First-principles data

| Formula | Space group | Case | Functional | Remark | Result | experiment |
|---|---|---|---|---|---|---|
| Cu$_{2}$ZnSiS$_{2}$Se$_{2}$ | Fmm2 | -3% biaxial strain in (001), no Poisson relaxation | HSE06 | - | calculated direct gap E$_{g}$,dir 2.265 eV; direction-averaged in-plane stress σ$_{ip}$ (positive for tension) -5.609 GPa | - |
| Cs$_{3}$TaS$_{2}$Se$_{2}$ | Fmm2 | under biaxial strain of -1% in the (001) plane | r²SCAN | - | calculated direct gap E$_{g}$,dir 2.899 eV | - |
| yttrium oxytelluride | P$\bar{3}$m1 | - | TASK | - | calculated direct gap E$_{g}$,dir 2.270 eV | - |
| Ca$_{2}$AuO$_{2}$Br | R$\bar{3}$m | - | v2-sregTM | - | calculated direct gap E$_{g}$,dir 2.947 eV | - |
| CaCdSe$_{2}$ | P4/mmm | - | HSE06 | doubtful | calculated direct gap E$_{g}$,dir 0.908 eV | - |
| ilmenite-type lithium metaniobate | R$\bar{3}$ | under biaxial strain of +0.5% in the (0001) plane | M11-L | - | calculated direct gap E$_{g}$,dir 4.368 eV | unstrained LiNbO3 (R3c): smallest direct gap = 4.12 eV (optical absorption) |
| orthorhombic strontium zirconium trioxide | Pnma | under biaxial strain of -1% in the (001) plane | HSE06 | - | calculated direct gap E$_{g}$,dir 5.373 eV | - |
| KNa2AsO4 | I-42m | - | DD-RSH-CAM | - | calculated direct gap E$_{g}$,dir 8.495 eV | - |